{"compound": "Ag1 Ca2 F6 Li1", "space_group": "R3", "method": "PET-MAD-S 1.6 (machine-learned potential)", "atomic volume [Å3/atom]": 14.1}
{"compound": "Ca1 O1 Sr1 Te1", "space_group": "P6₃mc", "method": "SevenNet-l3i5 (machine-learned potential)", "E_form [eV atom⁻¹]": -2.04}
{"compound": "Cu2ZnSiSSe3", "space_group": "Cm", "method": "r²SCAN-L", "hole effective mass (harmonic mean over directions) [m0]": 0.382}
{"compound": "ordered Hg₀.₂₅Zn₀.₅Cd₀.₂₅S₀.₂₅Se₀.₇₅", "space_group": "Cm", "system": "under biaxial strain of +1.5% in the (001) plane", "method": "r²SCANh", "computed Eg (direct) [eV]": 1.320}
{"compound": "V2GaC", "space_group": "R3m", "method": "DFT-PBEsol", "E_form [eV atom⁻¹]": -0.59}
{"compound": "ordered In₀.₂₅Ga₀.₇₅N", "space_group": "Pmm2", "method": "GFN1-xTB (tight binding)", "min. optical phonon freq. at Γ (imag. as negative) [1/cm]": 81.94}
{"compound": "Ga6 La1 Pd1", "space_group": "P4/mmm", "method": "HISS", "atomic volume [Å3/atom]": 18.9}
{"compound": "Ag1 In1 Mg2 Se4", "space_group": "I4̄2m", "method": "r²SCAN+D3(BJ)", "computed Eg (direct) [eV]": 1.687}
{"compound": "Li4 N2 Zn1", "space_group": "R3̄m", "method": "RPA@r²SCAN", "E_form [eV atom⁻¹]": -0.46}
{"compound": "ScAlGe", "space_group": "I4/mmm", "method": "r²SCAN+rVV10", "electronic DOS in a window of about ±0.2 eV centered on the Fermi energy [states/eV per atom]": 0.373}
{"compound": "C1 Hf1 Mo1 N1", "space_group": "Pmn2₁", "method": "DFT-r2SCAN", "E_form [eV atom⁻¹]": -0.64}
{"compound": "O6 Pt1 Se1 Sr1", "space_group": "P312", "method": "DFT-PBEsol", "C13 [GPa]": 61.03, "C33 [GPa]": 126.7, "C44 [GPa]": 43.96, "Poisson's ratio (Hill)": 0.306, "polycrystalline P-wave velocity [km/s]": 5.316, "polycrystalline transverse sound velocity [km/s]": 2.811}
{"compound": "Ge3 S5 Se1", "space_group": "Cm", "method": "B1WC", "computed VBM–CBM gap [eV]": 1.04}
{"compound": "S6 Se2 Sn1 Ti1 Zr2", "space_group": "Cm", "method": "r²SCAN+D3(BJ)", "electronic DOS in a window of about ±0.4 eV centered on the Fermi energy [states/eV per atom]": 0.121, "max. Γ phonon freq. (computed cell) [1/cm]": 350.3}
{"compound": "Zr2O", "space_group": "P-3m1", "method": "PBEsol+SOC", "electronic DOS in a window of about ±0.2 eV centered on the Fermi energy [states/eV per atom]": 0.328, "⟨vF⟩ [10⁵ m/s]": 4.961}
{"compound": "AsSeCl", "space_group": "P3m1", "system": "+3% biaxial strain in the (0001) plane, other dimensions held", "method": "rVV10", "remark": "without LO-TO splitting", "maximum zone-center phonon frequency (no LO-TO splitting) [1/cm]": 242}
{"compound": "antiperovskite La3InO", "space_group": "Pm-3m", "method": "DFT-HSE06", "min. optical phonon freq. at Γ (imag. as negative) [1/cm]": 87.70}
{"compound": "B2Al2P3As", "space_group": "P3m1", "method": "PET-OMat-S (machine-learned potential)", "compression modulus [GPa]": 100}
{"compound": "Cu1 Pd2 Pt1", "space_group": "Cmmm", "method": "MS2", "atomic volume [Å3/atom]": 13.9}
{"compound": "beta-vanadium pentoxide", "space_group": "P2₁/m", "method": "PET-OMAD-S+D3(BJ) (machine-learned potential)", "min. optical phonon freq. at Γ (imag. as negative) [1/cm]": 98.62}
{"compound": "BaSr3Mg2AsP3", "space_group": "Cm", "method": "mBEEF", "E_form [eV atom⁻¹]": -1.18}
{"compound": "ordered Cs₀.₅Rb₀.₅HS", "space_group": "Pm", "method": "DFT-r2SCAN", "mass per unit volume [g/cm^3]": 2.709, "⟨dNN⟩ [Å]": 1.949, "a [Å]": 4.745, "b [Å]": 5.281, "c [Å]": 7.108, "cell angle beta (conventional cell) [degrees]": 101.7}
{"compound": "LaAgW₂O₈ (silver lanthanum tungstate)", "space_group": "I4̄", "method": "DFT-HSE06", "mass per unit volume [g/cm^3]": 7.204, "⟨dNN⟩ [Å]": 1.905, "a [Å]": 5.419, "c [Å]": 11.65, "average distance between W and its 4 nearest neighbours [Å]": 1.779}
{"compound": "Ag1 Cu1", "space_group": "P4/nmm", "method": "r²SCAN+D4", "electronic DOS in a window of about ±0.2 eV centered on the Fermi energy [states/eV per atom]": 0.269}
{"compound": "Hf1 Pt1 Sr1", "space_group": "P4/nmm", "method": "DFT-HSE06", "remark": "without LO-TO splitting", "maximum zone-center phonon frequency (no LO-TO splitting) [1/cm]": 161}
{"compound": "B1 Bi1 S4 Sr1", "space_group": "C2/m", "method": "DFT-r2SCAN", "⟨ε∞⟩": 6.134, "direction-averaged n(0)": 2.477}
{"compound": "Ag1 Au4 Ba2 Cd2 Zn1", "space_group": "C222", "method": "DFT-r2SCAN", "remark": "without LO-TO splitting", "maximum zone-center phonon frequency (no LO-TO splitting) [1/cm]": 138}
{"compound": "F5 Mo1 Na2", "space_group": "P4/mmm", "method": "DFT-r2SCAN", "remark": "not the ground state", "min. optical phonon freq. at Γ (imag. as negative) [1/cm]": -132.6}
{"compound": "ordered Hf₀.₅Zr₀.₅O₂", "space_group": "Pmmn", "system": "+1.5% [010]/[100] shear strain", "method": "TASK", "computed VBM–CBM gap [eV]": 5.42}
{"compound": "diyttrium carbide electride", "experiment": "volume = 22.71 Å³/atom (diffraction)", "method": "DFT-r2SCAN", "atomic volume [Å3/atom]": 23.2}
{"compound": "Sb2 Se1 Zn1", "space_group": "R3m", "method": "HSE06+D3(BJ)", "computed VBM–CBM gap [eV]": 0.41}
{"compound": "ordered Hg₀.₅Zn₀.₅S", "space_group": "R3m", "method": "DFT-r2SCAN", "remark": "without LO-TO splitting", "maximum zone-center phonon frequency (no LO-TO splitting) [1/cm]": 335}